## Hf2Pt2SeS3Te4, sheet
PBE results
formation energy per atom: -0.7 eV per atom

## GaB2P3 (I-4m2, No. 119), Ge_{P} (next to 2 B), 1 out of 15
PBE results
substitution energy: 1.2 eV

## beta-MoGe2 (I4/mmm)
PBEsol results
average DOS within approximately ±0.4 eV of the Fermi level: 0.273 states/eV per atom

## GeSnPCl (R3m, No. 160)
PBE results
average DOS within approximately ±0.2 eV of the Fermi level: 0.085 states/eV per atom

## hexagonal GaTe (P6_3/mmc, No. 194), nanosheet, 2-layer stack
rev-vdW-DF2 results
computed bandgap: 0.8 eV
experiment: GaTe (P63/mmc): smallest direct gap 1.45 eV (film, optical transmission)

## Ge2Sb2Se5(010) surface (Cm, No. 8), 11.2 Å slab
PBE results
remark: doubtful: it includes the strain energy of another functional's geometry
surface energy γ: 0.2 J/m2

## InAlN2, (010)-oriented slab, thickness: approx. 12 Å, indexing: ordered cell, substitution: Y for outermost In
HSE06@PBE results
computed bandgap: 1.9 eV

## In2AlAs3(010) surface (Cc, No. 9), 6.4 Å slab
PBEsol results
remark: doubtful: it includes the strain energy of another functional's geometry
surface energy γ: 0.7 J/m2

## NaBiO2(001) surface (C2/c, No. 15), 4.8 Å slab
revPBE results
E_vac − E_VBM: 4.4 eV

## SnGe (P6_3mc, No. 186), V_{Sn}^{0}, Ge-rich limit, 36-atom supercell
PBEsol results
defect formation enthalpy ΔH_f: 2.3 eV

## ilmenite-type MgGeO3 (R-3), neutral O vacancy, 40-atom cell, from the pure elements
SevenNet-l3i5 (machine-learned potential) results
defect formation enthalpy ΔH_f: 5.0 eV

## InCu3O2(0001) surface (R-3m, No. 166), 6.5 Å slab
PBE+U results
E_vac − E_VBM: 4.9 eV

## TaNbO5 (P21/m)
PBE results
computed bandgap: 2.2 eV

## TiMoC (P3m1, No. 156)
SevenNet-0 (machine-learned potential) results
min. optical phonon freq. at Γ (imag. as negative): 210.2 cm⁻¹

## IrCo(10-10) surface (P6_3/mmc, No. 194), 4.6 Å slab
PBE results
remark: not the ground state
near-E_F spin polarization: -23.25 %
highest spin moment of any atom: 1.806 Bohr magnetons

## Ga5AlSb6 (Cm)
PET-MAD-S 1.6 (machine-learned potential) results
formation energy per atom: -0.2 eV per atom

## MgCd3O4(010) surface (Amm2, No. 38), 12.9 Å slab
HSE06 results
computed bandgap: 1.7 eV

## Ge2Si3(001) surface (C2/m, No. 12), film thickness: 10.6 Å, termination: H
PBE results
CBM depth below vacuum: 3.7 eV

## Mg3P2 (P-3m1), (11-20) surface, 12.4 Å film
PBE0@PBE results
CBM depth below vacuum: 2.8 eV

## HfZrN2 (P4/mmm), Pb substituting for Zr, under +1% of biaxial strain in the (001) plane, 25% Pb
PBEsol results
lattice parameter a: 3.232 Å
unit-cell edge length c: 4.628 Å
average distance from the impurity site to the 6 nearest atoms: 2.417 Å
ΔV_atom/V_atom: 2.492 %

## BaZrO3 (P6_3/mmc, No. 194)
PBEsol results
lattice parameter a: 5.973 Å
unit-cell edge length c: 14.74 Å

## HfZrTiN3 (P3m1, No. 156), Pb_{Hf}, 1 out of 4
r2SCAN results
average DOS within approximately ±0.4 eV of the Fermi level: 0.309 states/eV per atom

## TaNbRu2(110) surface (P4/mmm, No. 123), 4.3 Å slab
PBEsol results
surface energy γ: 2.6 J/m2

## Be(11-20) surface (P6_3/mmc, No. 194), 3.4 Å slab
PBE results
surface energy γ: 2.1 J/m2
experiment: Be (hcp, P63/mmc): mean surface energy 1 J/m²